First-principles data

r2SCAN+U gives TiFe8O14 in #146 a mean atomic volume of 10.3 A^3/atom.
r2SCAN+rVV10 predicts that α-Hg has a mean atomic volume of 24.9 A^3/atom. In experiments on Hg (R-3m), the volume is 23.35 Å³/atom (diffraction).
DFT-r2SCAN gives Al7MgSb8 in #216 a mean atomic volume of 30.0 A^3/atom.
DFT-r2SCAN predicts that Mo3Zn2N in P4132 has a mean atomic volume of 12.9 A^3/atom.
DFT-r2SCAN predicts that AlPt6Ni in #225 has a mean atomic volume of 14.6 A^3/atom.
DFT-r2SCAN gives WGaLiTeO8 in #3 a mean atomic volume of 10.6 A^3/atom.
DFT-r2SCAN predicts that PaYAs2 in #129 has a mean atomic volume of 24.4 A^3/atom.
DFT-r2SCAN gives IrBaAs3 in #107 a mean atomic volume of 21.4 A^3/atom.